DFT results

BiSbSe2Te [R3m, rhombohedral] was studied in vdW-DF-cx, where its theoretical band gap equals 0.3 eV. In the lab, BiSbSe2Te (alloy, R-3m) shows a band gap of 0.16 eV (300 K, onset of infrared transmittance).

Within SCAN, PtMn3 [Pm-3m, cubic] (remark: not the ground state) is found to have a density of states N(E) averaged over approximately E_F ± 0.2 eV of 1.069 states/eV per atom, a mean Fermi velocity ⟨v_F⟩ of 2.983 10⁵ m/s, a DOS spin polarization near E_F of 30.00 % and a maximum spin magnetic moment on a single atom of 3.130 μB. Experimentally, it has an ordered moment of 3 μB (cubic, for Mn, 77 K).

Al3P2As [Imm2] was studied in PBEsol+D3, where its polycrystalline longitudinal sound velocity equals 7.010 km s⁻¹, its polycrystalline transverse sound velocity equals 3.894 km s⁻¹ and its θ_D^el equals 466.4 K.

GaSnN2 [R-3m, rhombohedral] (at 7.5 GPa) was studied in LDA+SOC, where its density of states N(E) averaged over approximately E_F ± 0.2 eV equals 0.210 states/eV per atom and its mean Fermi velocity ⟨v_F⟩ equals 8.628 10⁵ m/s.

Within PET-OMat-S (machine-learned potential), Cs2MoNaF6 [Fm-3m, cubic] is found to have a volume per atom of 18 Å^3/atom.

Within PET-MAD-S 1.6 (machine-learned potential), Hf2S3O [P2_1, monoclinic] (+1.2% biaxial strain in the (001) plane) is found to have an energy relative to the unstrained structure of 3.054 meV/atom and a half-trace of the in-plane stress tensor (compression negative) of 2.130 GPa.

trigonal tellurium was studied in PET-MAD-S 1.6+D3(BJ) (machine-learned potential), where its volume per atom equals 35 Å^3/atom. Experiment gives Te (P3121) a volume of 33.99 Å³/atom (diffraction).

Within r²SCAN, PtNi3Ge2Si2 [Pm, monoclinic] (+3% uniaxial strain along [001]) is found to have a density of states N(E) averaged over approximately E_F ± 0.2 eV of 0.314 states/eV per atom.

Within HSE06@PBE, ordered CsGeBr1.5I1.5 [Cm, monoclinic] is found to have a theoretical band gap of 0.9 eV.

Within GGA-PBE, Mg2HgZn2Te5 [R3m] (R3m order with 12% unlike pairs) is found to have a theoretical band gap of 0.4 eV.

ordered In0.5Ga0.5Se0.5Te0.5 [Fmmm, orthorhombic] (+3.6% uniaxial strain along [100], other dimensions held) was studied in GGA-PBE, where its energy relative to the unstrained structure equals 6.998 meV/atom.

SrAs2O6 [P-31m, trigonal] (on the lattice of CaAs2O6) was studied in HSE06@PBE, where its theoretical band gap equals 5.3 eV.